Computed values

Calculations on the (110) Cs2NaTiBr6 surface in Fm-3m, No. 225 (15.4 Å thick film) with r2SCAN yield a net magnetization of 0.1 μB/atom.
Measurements on FeNi3 (Pm-3m) find a saturation moment per atom of 1.183 μB (magnetic induction). Calculations on FeNi3 in Fmmm, No. 69 with r2SCAN yield a net magnetization of 1.3 μB/atom.
Calculations on the (0001) VSn2 surface in P6_422, No. 181 (7.3 Å thick film) with PBEsol yield a net magnetization of 0.7 μB/atom.
Calculations on the (100) FeSeO4 surface in Pmn2_1, No. 31 (11.9 Å thick film) with r²SCAN+rVV10 (remark: not the ground state) yield a net magnetization of 0.7 μB/atom.
With PBEsol, we obtain for Hf4Mn2Fe3Co3 in P-1, No. 2 a net magnetization of 0.6 μB/atom.
With PBEsol, we obtain for the (11-20) YFeGe2 surface in R-3m, No. 166 (4.0 Å thick film) (remark: not the ground state) a net magnetization of 0.6 μB/atom.
With r2SCAN, we obtain for the (11-20) AcCuTeO6 surface in P312, No. 149 (5.2 Å thick film) a net magnetization of 0.0 μB/atom.
Calculations on Ti6AlGaC in F-43m, No. 216 with mBEEF yield a net magnetization of 0.3 μB/atom.
With r2SCAN, we obtain for Fe5MnCoNi5 in Cm a net magnetization of 1.9 μB/atom.
With HSE06, we obtain for the (010) FeCo5Ni12 surface in Cmmm, No. 65 (10.5 Å thick film) (remark: doubtful: the cells may be in different spin or electronic states, so their differences needn't come from the stated change) a net magnetization of 1.3 μB/atom.
With WC, we obtain for Sc4CoNi3 in P4/mmm, No. 123 a net magnetization of 0.0 μB/atom.
With rVV10, we obtain for a sheet of MnS6F2 in C2/m (1 layer) (remark: not the ground state) a net magnetization of 0.6 μB/atom.
Calculations on TiAu3Zn3 in R-3, No. 148 with LDA yield a net magnetization of 0.0 μB/atom.
Calculations on a (11-20)-oriented film of IrCo2Ni (thickness ~8 Å, Pt replacing the outermost Co atoms) with r2SCAN yield a net magnetization of 1.1 μB/atom.
With WC, we obtain for the (110) MnRu5Ga4 surface in P4/mmm, No. 123 (8.4 Å thick film) a net magnetization of 0.2 μB/atom.
Calculations on RuAg2S2F4 in C2/m, No. 12 with rev-vdW-DF2 yield a net magnetization of 0.1 μB/atom.
Calculations on the (10-10) CrFe3Sb4 surface in P-3m1, No. 164 (6.8 Å thick film) with TM yield a net magnetization of 1.1 μB/atom.
With LDA, we obtain for the (100) USiS surface in P4/nmm, No. 129 (5.6 Å thick film) a net magnetization of 0.6 μB/atom.
Calculations on HfRuFeGa in F-43m with HISS yield a net magnetization of 0.2 μB/atom.
With r2SCAN, we obtain for a (110)-oriented film of PdNi4 (around 8 Å thick, {210} surface in the parent cubic setting, substitutional Pt on the outermost Ni sites) a net magnetization of 0.6 μB/atom.
With PBEsol, we obtain for Mn3Ga2Al in P2/m, No. 10 a net magnetization of 1.2 μB/atom.
Calculations on the (110) MnPdGa2 surface in P4/mmm, No. 123 (5.9 Å thick film) with PBEsol yield a net magnetization of 0.8 μB/atom.
With PBEsol+SOC, we obtain for MnCo4Al5 in P4/mmm, No. 123 a net magnetization of 0.2 μB/atom.
Calculations on the (100) PtNi6Zn2 surface in C2/m, No. 12 (3.8 Å thick film) with r2SCAN yield a net magnetization of 0.5 μB/atom.
With r²SCAN+rVV10, we obtain for FeCoPt3Ni4 in Cm a net magnetization of 1.0 μB/atom.
Calculations on Hf2CoN2 in Fmmm, No. 69 with HSE06 yield a net magnetization of 0.2 μB/atom.
Calculations on the (10-10) ScCo2 surface in P6_3/mmc, No. 194 (8.2 Å thick film) with r2SCAN yield a net magnetization of 0.9 μB/atom.
With N12, we obtain for a (110)-oriented film of Ir2CoZn (thickness ~8 Å, Fe replacing the outermost Co atoms) a net magnetization of 0.5 μB/atom.
Calculations on the (100) FeIr2 surface in C2/m, No. 12 (18.6 Å thick film) with HSE12s (remark: not the ground state) yield a net magnetization of 1.5 μB/atom.
With PBEsol, we obtain for Ca5MnP4 in Cm, No. 8 (remark: not the ground state) a net magnetization of 0.5 μB/atom.
Calculations on the (100) La2Fe2O3S2 surface in I4/mmm, No. 139 (3.9 Å thick film) with r2SCAN yield a net magnetization of 0.9 μB/atom.
With r2SCAN, we obtain for a (100)-oriented film of MnNi4Ge (approximately 11 Å thick, indexed in the ordered unit cell, with Pd on the outermost Ni sites) a net magnetization of 0.8 μB/atom.